According to HSE, Rb₂MgSiTe₄ (space group No. 121) has a calculated minimum direct energy gap of 2.24 eV.
At the HSE level, Cu2MgSiSe4 (space group Pmn21) shows a calculated minimum direct energy gap of 2.15 eV.
According to HSEsol, BaMgF4 (space group Cmc21) has a calculated minimum direct energy gap of 9.30 eV, a ρ of 4.63 g/cm^3 and an energy above the convex hull of competing phases of 2 meV/atom. In experiments on it, the optical gap is 9.5 eV (absorption onset from transmission and excitation spectra) and the density is 4.539 g/cm³ (orthorhombic, 293 K, X-ray density).
At the HSE level, Cd4Te3Se (space group P-43m) shows a calculated minimum direct energy gap of 1.44 eV.
According to HSE, BaAg₂SnS₄ (space group No. 23) has a calculated minimum direct energy gap of 1.87 eV and a calculated E_gap with SO coupling of 1.32 eV. As measured, it has a band gap of 1.77 eV (powder, UV-Vis-NIR diffuse reflectance).
According to HSE, YScSiO₅ (space group No. 15) has a calculated minimum direct energy gap of 6.55 eV.
At the HSE06+D3 level, Na₆WN₄ (space group No. 137) shows a calculated minimum direct energy gap of 2.71 eV, a ρ of 4.20 g/cm^3 and an energy above the convex hull of competing phases of 10 meV/atom.
According to HSE, K₂SiP₂ (space group No. 72) has a calculated minimum direct energy gap of 2.56 eV, a ρ of 2.05 g/cm^3 and an energy above the convex hull of competing phases of -113 meV/atom.
At the HSE level, orthorhombic perovskite gadolinium orthogallate shows a calculated minimum direct energy gap of 5.73 eV and a calculated E_gap with SO coupling of 5.71 eV.
At the HSE level, Hf₃SnO₈ (space group No. 2) shows a calculated minimum direct energy gap of 5.31 eV, a ρ of 9.34 g/cm^3 and an energy above the convex hull of competing phases of 43 meV/atom.
According to HSE, CsGaS₃ (space group No. 14) has a calculated minimum direct energy gap of 3.67 eV. Measurements on it find an optical gap of 2.78 eV (at an unstated temperature, by diffuse reflectance spectroscopy, on a powder).
According to r2SCANh, Ca₅Ge₃O₁₁ (space group No. 2) has a calculated minimum direct energy gap of 5.01 eV, a ρ of 3.82 g/cm^3 and an energy above the convex hull of competing phases of 11 meV/atom.
At the r2SCAN0 level, K3YF6 (space group P21/c) shows a calculated minimum direct energy gap of 10.08 eV, a ρ of 2.90 g/cm^3 and an energy above the convex hull of competing phases of 22 meV/atom.
According to HSE, InGaSe₃ (space group No. 169) has a calculated minimum direct energy gap of 2.33 eV.
At the HSE level, Sm₂MgPtO₆ (space group No. 14) (remark: 4f levels left out) shows a calculated minimum direct energy gap of 3.90 eV and a calculated E_gap with SO coupling of 3.80 eV.
According to HSE, M'-type lutetium tantalate has a calculated minimum direct energy gap of 6.11 eV and a calculated E_gap with SO coupling of 5.75 eV.
According to HSE, Sb₃AsS₆ (space group No. 26) has a calculated minimum direct energy gap of 1.47 eV and a calculated E_gap with SO coupling of 1.43 eV.
According to HSE, Ta2Pd3Se8 (space group Pbam) has a calculated minimum direct energy gap of 1.30 eV.
According to HSE, In₂Te₂Se (space group No. 9) has a calculated minimum direct energy gap of 1.69 eV.
According to HSE, CaAl4O7 (space group Pnma) has a calculated minimum direct energy gap of 5.77 eV.
According to r²SCAN, Sr₄RhO₆ (space group No. 167) has a calculated minimum direct energy gap of 0.11 eV.
According to HSE, lithium monophosphide (LiP) (space group No. 14) has a calculated minimum direct energy gap of 1.79 eV.
According to HSE, chalcopyrite silver aluminum selenide (space group No. 122) has a calculated minimum direct energy gap of 2.30 eV, a calculated E_gap with SO coupling of 2.25 eV, a ρ of 4.90 g/cm^3 and an energy above the convex hull of competing phases of -75 meV/atom. As measured, it has a band gap of 2.55 eV, a band gap of 2.7 eV (powder, diffuse reflectance) and a density of 5.07 g/cm³ (chalcopyrite, X-ray).
At the HSE level, BeHCl (space group No. 71) shows a calculated minimum direct energy gap of 5.92 eV.